DFT-HSE06 gives Ruddlesden–Popper Ti<sub>3</sub>La<sub>2</sub>Ag<sub>2</sub>O<sub>10</sub> a theoretical band gap of 3.4 eV.
DFT-r2SCAN gives LiCs<sub>2</sub>P<sub>7</sub> (space group P1, triclinic) a formation energy per atom of -0.5 eV per atom.
DFT-HSE06 predicts that HgCdO2 (space group Cm) has a formation energy per atom of -0.7 eV per atom.
DFT-PBE predicts that double perovskite Ca2ScTaO6 has an average volume per atom of 12 A^3/atom.
DFT-r2SCAN predicts that YGdO<sub>3</sub> (space group P3m1, trigonal) has a formation energy per atom of -3.8 eV per atom.
r²SCANh gives BeNa<sub>2</sub>GeO<sub>4</sub> (space group I-4, tetragonal) a theoretical minimum direct energy gap of 5.69 eV, a density ρ of 3.61 g/cm3 and an energy above the lowest-energy combination of other phases of 11 meV atom⁻¹.
r²SCAN+rVV10 predicts that Ba<sub>2</sub>Sb (space group Pnma, orthorhombic) has a formation energy per atom of -1.1 eV per atom.
DFT-PBE gives KB<sub>2</sub>F<sub>7</sub> (space group P2<sub>1</sub>2<sub>1</sub>2, orthorhombic) an average volume per atom of 20 A^3/atom.
DFT-r2SCAN gives InPdLu (space group P-62m, hexagonal) (element: H) an average H binding energy at interstitial sites of 0.39 eV per atom, a relative volume change on filling with hydrogen of 2.4 %, a moles of H atoms taken up per mole of host formula units of 0.67, an energy above competing phases after full H insertion of 14 meV atom⁻¹ and an abs(ΔV)/number of H atoms inserted of 2.2 Å^3.
r²SCAN+U gives V<sub>2</sub>F<sub>5</sub> (space group P2<sub>1</sub>/c, monoclinic) a density ρ of 3.86 g/cm3.
DFT-r2SCAN gives SrNiO3 (space group P6322) (no spin) a formation energy per atom of -1.9 eV per atom.
DFT-r2SCAN gives Nb<sub>2</sub>MnO<sub>7</sub> (space group C2/c, monoclinic) an average volume per atom of 11 A^3/atom.
In the lab, Li2SiO3 (Cmc21) shows a density of 2.48 g/cm³. DFT-r2SCAN gives Li2SiO3 (space group C2/c) a density ρ of 3.43 g/cm3, an energy above the lowest-energy combination of other phases of 168 meV atom⁻¹ and a crystal binding energy relative to isolated atoms of 5.29 eV per atom.
DFT-r2SCAN gives Zr<sub>2</sub>Mg<sub>3</sub>Sc<sub>7</sub>Si<sub>8</sub> (space group P2/m, monoclinic) an average volume per atom of 19 A^3/atom.
r²SCAN+rVV10 gives AcCs<sub>2</sub>Te<sub>2</sub> (space group R-3m, rhombohedral) a density ρ of 4.40 g/cm3, an energy above the lowest-energy combination of other phases of 49 meV atom⁻¹, a crystal binding energy relative to isolated atoms of 3.49 eV per atom and an electronic DOS g(E<sub>F</sub>) of 0.52 per eV per atom.
DFT-r2SCAN gives TaCsS<sub>3</sub> (space group Cmc2<sub>1</sub>, orthorhombic) (no spin) an average volume per atom of 31 A^3/atom.
r²SCANh predicts that AlZnLiAs<sub>2</sub> (space group Fdd2, orthorhombic) has a formation energy per atom of -0.6 eV per atom.
As measured, LaVO4 (P21/c) has a volume of 13.91 Å³/atom (diffraction). DFT-PBEsol gives t-lanthanum vanadate (compare: elements) a GGA-PBEsol atomic volume of 14.93 A^3/atom and an E<sub>f</sub> (PBEsol) of -3.085 eV per atom.
DFT-r2SCAN predicts that PdRhBaAs<sub>2</sub> (space group I-4m2, tetragonal) has an average volume per atom of 22 A^3/atom.
r²SCAN+rVV10 predicts that ZrLiHTeO<sub>6</sub> (space group P1, triclinic) has a density ρ of 5.03 g/cm3, an energy above the lowest-energy combination of other phases of 11 meV atom⁻¹ and a crystal binding energy relative to isolated atoms of 5.06 eV per atom.
DFT-PBEsol gives filled skutterudite Co<sub>4</sub>YbP<sub>12</sub> a ΔE(f → empty bands) in the Hubbard-I limit of 0.8 eV.
DFT-r2SCAN gives Be3B14 (space group R3m) a total magnetic moment per atom of 0.0 μB per atom.
DFT-r2SCAN gives TiSiP2N6 (space group C2/c) a compression modulus of 241 GPa.
DFT-r2SCAN predicts that Pb<sub>2</sub>Cs<sub>5</sub>F<sub>9</sub> (space group R32, rhombohedral) has an average volume per atom of 26 A^3/atom.
DFT-r2SCAN predicts that NbRhSb (space group P63mc) has a total magnetic moment per atom of 0.0 μB per atom.
DFT-r2SCAN predicts that ThGeTe (space group I4/mmm) has a theoretical band gap of 0.0 eV.
DFT-r2SCAN gives NiFeB<sub>2</sub> (space group I4<sub>1</sub>md, tetragonal) a density ρ of 7.05 g/cm3, an energy above the lowest-energy combination of other phases of 9 meV atom⁻¹, a crystal binding energy relative to isolated atoms of 5.68 eV per atom and an electronic DOS g(E<sub>F</sub>) of 0.40 per eV per atom.
r²SCAN+U predicts that Fe<sub>5</sub>Co<sub>4</sub>Ge<sub>3</sub>O<sub>16</sub> (space group Cm, monoclinic) has a total magnetic moment per atom of 0.0 μB per atom.
DFT-r2SCAN gives CuSrCsC<sub>4</sub> (space group Cm, monoclinic) a density ρ of 3.20 g/cm3, an energy above the lowest-energy combination of other phases of 351 meV atom⁻¹ and a crystal binding energy relative to isolated atoms of 5.00 eV per atom.
DFT-r2SCAN gives hexagonal yttrium orthophosphate a formation energy per atom of -3.3 eV per atom.
r²SCAN+rVV10 predicts that Rb3Cu2Sn2Cl13 (space group Pmm2) has a theoretical band gap of 0.3 eV.
DFT-r2SCAN predicts that BiLaF<sub>8</sub> (space group Cccm, orthorhombic) has a density ρ of 4.49 g/cm3, an energy above the lowest-energy combination of other phases of 29 meV atom⁻¹ and a crystal binding energy relative to isolated atoms of 4.26 eV per atom.